Calculated properties

compound; space group; case; theory; remark; result; experiment
ScLaBiFeO6; R3; +1.6% biaxial strain in the (0001) plane; GGA-PBEsol; -; V/N 13 Å³/atom; -
Al₃GaSb₂As₂; Fmm2; -; GGA-PBE; -; hole eff. mass (directional harmonic avg.) 0.129 m_0; -
Ag3Zn3CdSn; Pmm2; +0.8% biaxial strain in the (100) plane; GGA-PBEsol; -; average of the two in-plane principal stresses (tension taken as positive) 0.634 GPa; -
Ga4AlSbAs4; I-4m2; -; GFN1-xTB (tight binding); -; V/N 25 Å³/atom; -
AgInAsCl; P3m1; -2% (0001) biaxial strain; r²SCAN; -; calculated E_g (direct) 0.683 eV; -
AgHgPS₃; Cc; -; PET-OMAD-S (machine-learned potential); -; formation enthalpy -0.2 eV atom⁻¹; -
Sr₃ZrTi₂O₉; P4/mmm; -; GGA-PBEsol; -; calculated VBM–CBM gap 1.8 eV; -
CuHgO₂; P3m1; -; SevenNet-l3i5 (machine-learned potential); "doubtful: it relaxed to a cell whose proportions differ from the given one's by over 8%; without LO-TO splitting"; highest phonon wavenumber at q = 0 (without LO–TO splitting) 483 cm^-1; -
spinel MgGa₂O₄; Fd-3m; +4.5% (001) biaxial strain; GFN1-xTB (tight binding); -; "strain energy per atom 9.879 meV per atom; average of the two in-plane principal stresses (tension taken as positive) 2.920 GPa"; -
CdMn₂SnO₆; R3; -; AM05; -; largest on-site spin moment 3.962 Bohr magnetons; -
CdSO₄; Cmcm; -; GGA-PBEsol; -; formation enthalpy -1.5 eV atom⁻¹; CdSO4 (Pmn21): formation enthalpy -933.4 kJ/mol (single crystal, 298 K)
Co₃SSe₂; P4/nmm; in the unit cell of Fe₃SSe₂; rev-vdW-DF2; doubtful; "density of states within about 0.4 eV of the Fermi energy 0.991 states/eV per atom; spin polarization near E_F 15.40 %"; -
Fe2CoNi; P4/mmm; -; GGA-PBEsol; -; calculated VBM–CBM gap 0.0 eV; -
CdMgSe₂; P3m1; -; LDA; -; V/N 27 Å³/atom; -
Ge₃C₂; Cm; -; GGA-PBE; -; V/N 14 Å³/atom; -
Ti₆GaAs; P-6m2; -; RPBE; -; density of states within about 0.2 eV of the Fermi energy 0.890 states/eV per atom; -
SnS₂; P4₂/nmc; -; PBE+D3(BJ); -; V/N 25 Å³/atom; -
TaNbO5; Pmn21; +1% uniaxial strain along [010]; LDA; -; calculated VBM–CBM gap 2.1 eV; -
MoSe₂; -; two-dimensional (2D) nanosheet; rSCAN; -; electron affinity χ 4.1 eV; -
TiAl₄; R-3m; -; LAK; -; density of states within about 0.2 eV of the Fermi energy 0.474 states/eV per atom; -
Au₃PdSn₄; P2/m; -; PET-OMat-S (machine-learned potential); -; V/N 23 Å³/atom; -
Hg₂GeSe₄; Aem2; -; LDA; -; formation enthalpy -0.2 eV atom⁻¹; -
WReS₄; -; two-dimensional (2D) nanosheet; MS2; -; density of states within about 0.2 eV of the Fermi energy 0.463 states/eV per atom; -
Ga₃AlP₂As₂; R3m; -; PET-OMat-S (machine-learned potential); -; V/N 22 Å³/atom; -
cubic BaFeO₃; -; -; HSE; -; calculated VBM–CBM gap 0.0 eV; -
Ni₂In₂Bi; P3m1; -; r²SCAN; -; V/N 20 Å³/atom; -
Hg₂PbSnS₄; Cmmm; -; PET-OMAD-S (machine-learned potential); -; V/N 22 Å³/atom; -
Sn₄SeTe₃; P4/mmm; -4.5% (001) biaxial strain, out-of-plane dimension fixed; PET-OMat-S (machine-learned potential); without LO-TO splitting; highest phonon wavenumber at q = 0 (without LO–TO splitting) 106 cm^-1; -
KCuO; I4/mmm; -; GGA-PBE; -; V/N 21 Å³/atom; volume 19.82 Å³/atom (diffraction)
MgCo₆Si₄Ge₂; P3m1; +1% (0001) biaxial strain; optB86b-vdW; -; density of states within about 0.4 eV of the Fermi energy 0.493 states/eV per atom; -
Pb2ZrSnO6; Fm-3m; -; GGA-PBE; -; calculated VBM–CBM gap 2.5 eV; -
Mn2SSe; P-6m2; -2% uniaxial strain along [1-100]; GGA-PBE; -; net spin moment 0.0 μB per atom; -